DFT results

| Crystal | Symmetry | System | lab value | Functional | Remark | ΔE$_{f}$ [eV/atom] |
|---|---|---|---|---|---|---|
| Mn$_{5}$Se$_{8}$ | #12 | - | - | PBE | - | -0.51 |
| TaNbC2 | P-6m2 | - | - | MACE-MPA-0 (machine-learned potential) | - | -0.47 |
| Sn$_{2}$TiN$_{2}$O | #139 | - | - | SevenNet-l3i5 (machine-learned potential) | - | -0.63 |
| SrZnRuO$_{4}$ | #107 | - | - | r2SCAN | doubtful: it includes the strain energy of another functional's geometry | -1.55 |
| orthorhombic W$_{2}$C | - | - | W2C (P-3m1): formation enthalpy = -26.4 kJ/mol (298 K) | r2SCAN | - | -0.03 |
| HfTaN$_{2}$ | #187 | - | - | LDA | doubtful: it includes the strain energy of another functional's geometry | -1.82 |
| hexagonal ReB$_{2}$ | - | - | - | PBE | doubtful: it includes the strain energy of another functional's geometry | -0.46 |
| δ-NbN | - | - | NbN (hexagonal): formation enthalpy = -56.8 kcal/mol | PET-MAD-S 1.6 (machine-learned potential) | - | -1.13 |
| Sn$_{2}$CGe | #8 | - | - | PBE | - | 0.56 |
| Ti$_{3}$AgS$_{3}$ | #194 | - | - | PET-MAD-S 1.6 (machine-learned potential) | - | -1.00 |
| HfSnSe$_{4}$ | - | freestanding sheet | - | SevenNet-l3i5 (machine-learned potential) | - | -0.84 |
| InGa$_{3}$Al$_{2}$N$_{6}$ | #8 | - | - | r2SCAN | - | -0.88 |
| In$_{4}$P$_{3}$N | #215 | - | - | PBE | - | -0.06 |
| tetradymite-type Sb2SeTe2 | R-3m | - | - | r2SCAN | doubtful: it includes the strain energy of another functional's geometry | -0.18 |
| LiNbO$_{3}$ | #12 | - | LiNbO3 (rhombohedral, R3c): formation enthalpy = -2.782 eV/atom (powder, 298 K, oxide melt solution calorimetry with thermochemical cycle) | MACE-MPA-0 (machine-learned potential) | - | -2.59 |
| ordered Ga$_{0.875}$Al$_{0.125}$P$_{0.375}$As$_{0.625}$ | #8 | - | - | r2SCAN+D3(BJ) | doubtful: it includes the strain energy of another functional's geometry | -0.48 |
| SnBi$_{2}$Se$_{4}$ | #67 | - | - | PET-MAD-S 1.6 (machine-learned potential) | - | -0.34 |
| Mg$_{4}$As$_{2}$O$_{9}$ | #165 | - | - | r2SCAN | doubtful: it includes the strain energy of another functional's geometry | -2.26 |
| Ba$_{2}$BiPbS$_{6}$ | #12 | - | - | revPBE | - | -0.79 |
| LiCoF4 | P21/c | - | - | PBE+U | - | -2.57 |
| TaVS$_{5}$ | #6 | - | - | PBE | - | -0.49 |
| MoNbS$_{4}$ | #65 | - | - | PBEsol | - | -0.75 |
| TiIrCoNi | #47 | - | - | TPSS | - | -0.50 |
| InGaScN$_{3}$ | #107 | - | - | MACE-MPA-0 (machine-learned potential) | - | -0.50 |
| Fe$_{5}$ZnO$_{8}$ | #216 | - | - | PBEsol | - | -1.29 |
| ZrPtSi$_{2}$ | #51 | - | - | PET-OMat-S (machine-learned potential) | - | -0.69 |
| HfSi$_{2}$N$_{4}$ | #9 | - | - | r2SCAN | doubtful: it includes the strain energy of another functional's geometry | -1.35 |
| Tl$_{2}$PbSnICl$_{5}$ | #47 | - | - | PW91 | doubtful: it includes the strain energy of another functional's geometry | -0.95 |
| GeSO$_{3}$ | #11 | - | - | WC | doubtful: it includes the strain energy of another functional's geometry | -1.12 |
| Ti$_{3}$NiSi$_{8}$ | #221 | - | - | PBEsol | - | -0.18 |
| SrHg$_{2}$PAs | #99 | - | - | PET-OMAD-S (machine-learned potential) | - | -0.29 |
| CsCdP3O6 | R3 | - | - | MACE-MPA-0+D3(BJ) (machine-learned potential) | - | -1.86 |